First-principles data

PbTaO₃ (#221) by PBEsol -> enthalpy of formation -2.14 eV per atom
cuprite-type Ag₂O, ε_biax = -0.8% in the (110) plane by PBEsol -> average volume per atom 17.3 Å^3/atom [experiment: unstrained Ag2O (Pn-3m): volume 17.98 Å³/atom (diffraction)]
Y₂Mg₃Cd₅ (#38) by PBEsol -> average volume per atom 23.7 Å^3/atom
Mg2HfZrO6 (P4/mmm) by r²SCAN -> enthalpy of formation -2.75 eV per atom
In2GaAlSb4 (Pmm2) by LDA -> enthalpy of formation -0.09 eV per atom
SiSn (#15), ε_biax = -1% in the (001) plane by PBE -> average volume per atom 27.1 Å^3/atom
MnFe2Co2Ni7 (Pmmm), -3% biaxial strain in the (001) plane, other dimensions held by PBE -> avg. NN distance rNN 2.435 Å, distance from iron to the closest atom in its first coordination shell 2.419 Å, longest Fe bond length in the first coordination shell 2.490 Å
TaZr₂NbO₈ (#115), at 2.5 gigapascals by PBEsol -> a 3.550 Å, unit cell dimension c 10.04 Å, ρ 7.665 g/cm³, avg. NN distance rNN 2.062 Å, distance from zirconium to the closest atom in its first coordination shell 2.064 Å, longest Zr bond length in the first coordination shell 2.345 Å
cadmoselite (CdSe) by r²SCAN -> polycrystalline shear modulus in the Voigt-Reuss-Hill approximation 14.82 GPa, Hill Young's modulus EH 40.60 GPa, single-crystal elastic constant C11 72.73 GPa, single-crystal elastic constant C12 44.69 GPa, single-crystal elastic constant C13 37.70 GPa [experiment: shear modulus 15.29 GPa (polycrystal, 295 K, from pulse-echo speeds of sound), Young's modulus 42 GPa, C11 74.9 GPa (single crystal, 300 K), C12 45.2 GPa (hexagonal, single crystal, constant electric field), C13 39.26 GPa (single crystal, 300 K)]
stishovite (SiO2) (P42/mnm), -1.2% uniaxial strain along [110] by HSE06@PBE -> theoretical energy gap 7.63 eV [experiment: unstrained SiO2 (P42/mnm): optical gap 8.75 eV (single crystal, 290 K, optical absorption threshold)]
In₂PAs (#115) by PET-OMAD-S+D3(BJ) (machine-learned potential) -> polycrystalline shear modulus in the Voigt-Reuss-Hill approximation 27.81 GPa, Hill Young's modulus EH 72.89 GPa, single-crystal elastic constant C11 109.2 GPa, single-crystal elastic constant C12 31.81 GPa, single-crystal elastic constant C13 52.10 GPa, single-crystal elastic constant C33 86.90 GPa
Eu₆ZnIn (#187) by PBEsol -> largest on-site spin moment 6.987 Bohr magnetons
In₂O₃ (#115) by HSE06 -> theoretical energy gap 0.00 eV [experiment: In2O3 (cubic, Ia-3): band gap 2.6 eV (indirect, forbidden)]
MgGeN₂ (#156), ε_biax = +0.5% in the (0001) plane by PBEsol (remark: without LO-TO splitting) -> highest Γ-point phonon frequency 811 cm⁻¹
tetragonal BaTiO3 (P4mm) by RPBE -> theoretical energy gap 1.83 eV [experiment: band gap 3.3 eV (n-type)]
PbSnSSe (#160), ε_biax = +2% in the (0001) plane by PBEsol -> strain perpendicular to the (0001) plane -2.188 %